Calculated properties

PBEsol+D3 run on Mg4SSeTe2 (P-42m) finished: mean atomic volume = 27.7 A^3/atom
PBE run on NaNO3 (R3m) finished: calculated lowest direct bandgap = 2.590 eV
revPBE+D3(BJ) run on LaCu2 (P6/mmm) (remark: without LO-TO splitting) finished: highest-frequency Γ mode without LO–TO splitting = 203 cm^-1
r2SCAN run on HfGeSiO6 (P2) finished: calculated energy gap = 5.07 eV
PBEsol run on ordered In0.5Ga0.5Sb (P3m1) finished: mean atomic volume = 31.6 A^3/atom
PET-OMat-S+D3(BJ) (machine-learned potential) run on CdI2-type MgCl2, +1.5% biaxial strain in the (0001) plane, other dimensions held finished: lowest optical-branch frequency at the BZ center (negative for an imaginary mode) = 155.4 cm^-1
PW91 run on NiCu (Pm-3m), at 12 GPa finished: mean atomic volume = 10.7 A^3/atom
PET-OMat-S (machine-learned potential) run on Pt3PdGeSi3 (Pm) finished: lowest optical-branch frequency at the BZ center (negative for an imaginary mode) = 30.51 cm^-1
r2SCAN+D3(BJ) run on calomel (HgCl), -1% biaxial strain in the (100) plane (remark: doubtful) finished: hole effective mass (harmonic mean over directions) = 1.149 mₑ
PBEsol run on NiAs-type FeTe, started as Pnma finished: density of states within about 0.4 eV of the Fermi energy = 0.911 states/eV per atom, electron spin polarization in an energy window around E_F = -18.87 %, largest atomic spin magnetic moment = 1.460 Bohr magnetons, energy relative to the P63/mmc phase = 0.14 meV/atom [experiment: FeTe (P4/nmm): ordered moment = 2.3 μB (for Fe, approximate)]
MACE-MPA-0 (machine-learned potential) run on NbV (Cmmm) finished: lowest optical-branch frequency at the BZ center (negative for an imaginary mode) = 165.9 cm^-1
PBE+D3(BJ) run on trigonal Te, +0.8% biaxial strain in the (0001) plane finished: mean atomic volume = 32.4 A^3/atom [experiment: unstrained Te (P3221): volume = 33.77 Å³/atom (diffraction)]
SCAN run on Ge5Si2C (P3m1) (remark: doubtful: it includes the strain energy of another functional's geometry) finished: enthalpy of formation = 0.35 eV per atom
PBEsol run on YPt2InBi (P4/nmm) finished: density ρ = 11.65 g/cc, mean NN distance = 2.760 Å, unit-cell parameter a = 4.513 Å, lattice parameter c = 11.23 Å, mean Bi-site bond distance (CN = 4) = 2.810 Å
PBEsol run on pyrochlore-type Sc2Si2O7, at 6 GPa finished: effective mass of electrons = 1.67 mₑ
r2SCAN run on La2TiO5 (Pnma), +1.6% uniaxial strain along [100] finished: mean atomic volume = 15.6 A^3/atom [experiment: unstrained La2TiO5 (Pnma): volume = 15.32 Å³/atom (diffraction)]
PBEsol run on akimotoite (MgSiO3), at 2.5 GPa finished: mean atomic volume = 8.7 A^3/atom [experiment: MgSiO3 (R-3) at ambient pressure: volume = 8.75 Å³/atom (diffraction)]
PBE run on Nb2P5 (Pnma) finished: longest Nb–neighbour distance in the first coordination sphere = 3.002 Å
PBE run on Fe2Pt2Co3 (I4/mmm), -1.5% biaxial strain in the (100) plane finished: lattice parameter c = 24.84 Å, density ρ = 12.86 g/cc, mean NN distance = 2.530 Å, shortest Fe–neighbor distance in the first coordination shell = 2.581 Å, longest Fe–neighbour distance in the first coordination sphere = 2.694 Å, ε_⊥ (normal to the (100) plane) = 1.316 %
PW91 run on L12 ZrRh3 finished: mean atomic volume = 15.5 A^3/atom [experiment: volume = 15.06 Å³/atom (diffraction)]
PBEsol run on cassiterite (SnO2), -2% uniaxial strain along [001] finished: elastic strain energy = 4.852 meV/atom, σ (uniaxial, tension positive) = -6.285 GPa
LDA run on ordered In2S2.5Se0.5 (C2), +0.5% uniaxial strain along [100] finished: lowest optical-branch frequency at the BZ center (negative for an imaginary mode) = 59.14 cm^-1
optB88-vdW run on WMoTeSe3 (P1), +2% uniaxial strain along [001] finished: calculated lowest direct bandgap = 1.062 eV
GW (G0W0 from LDA) run on GeSiO4 (Cmmm), +2.4% biaxial strain in the (001) plane finished: calculated energy gap = 5.11 eV